An isolated sheet of HfSnSe4 [C2/m, monoclinic] (1 monolayer) was studied in PBE+D3(BJ), where its work function equals 5.77 eV.
a (110)-oriented CsCl-type TiCo surface (8.4-Å-thick slab) was studied in PBE, where its work function equals 4.07 eV.
Within r2SCAN, a (11-20)-oriented Be2YNbSi2 surface [P-3m1, trigonal] (3.7-Å-thick slab) is found to have a work function of 4.07 eV.
Within PBE, a (100)-oriented ordered LaNiGa1.5Al0.5 surface [Cmmm, orthorhombic] (6.4-Å-thick slab) is found to have a work function of 3.64 eV.
The (110) surface of WGeSi [I4mm] (11.6 Å film) was studied in r2SCAN, where its work function equals 4.33 eV.
Within r2SCAN, the (001) surface of Ba2IrO4 [I4/mmm] (19.6 Å film) is found to have a work function of 2.04 eV.
Within HSE06, the (100) surface of InBAlAs3 [Imm2] (9.6 Å film) (remark: doubtful) is found to have a work function of 4.58 eV.
Within LDA, a (100)-oriented MoNi3 surface [Pmmn, orthorhombic] (6.2-Å-thick slab) is found to have a work function of 5.31 eV.
Within WC, a (010)-oriented ordered Hf0.5Zr0.5Si surface [P21/m, monoclinic] (7.6-Å-thick slab) is found to have a work function of 3.40 eV.
a (111)-oriented fluorite-type TiH2 surface (17.9-Å-thick slab) was studied in optB88-vdW, where its work function equals 4.38 eV.
Within PBEsol, a (0001)-oriented Fe2O3 surface [R-3c, rhombohedral] (6.6-Å-thick slab) is found to have a work function of 4.09 eV. In experiments on Fe2O3 (α, R-3c), the work function is 5.4 eV (single crystal, (0001) face, polished and annealed).
Within PBE, the (0001) surface of 4H-Ag [P63/mmc] (16.9 Å film) (remark: doubtful: the k-mesh, or the interpolation on it, may be too coarse) is found to have a work function of 4.38 eV. Experiment gives Ag (Fm-3m) a work function of 4.74 eV.
The (10-10) surface of FeSe [P63/mmc] (12.9 Å film) was studied in LDA, where its work function equals 4.91 eV. As measured, FeSe (P4/nmm) has a work function of 5.05 eV (on the (001) face, by laser photoemission, on a cleaved crystal).
The (100) surface of Ti2NiSn [Ama2] (6.8 Å film) was studied in r2SCAN, where its work function equals 4.19 eV.
a (100)-oriented GaAl2Sb3 surface [Imm2, orthorhombic] (6.5-Å-thick slab) was studied in revPBE+D3, where its work function equals 4.61 eV.
a (11-20)-oriented HfZrTiN3 surface [P3m1, trigonal] (7.8-Å-thick slab) was studied in PBEsol, where its work function equals 3.14 eV.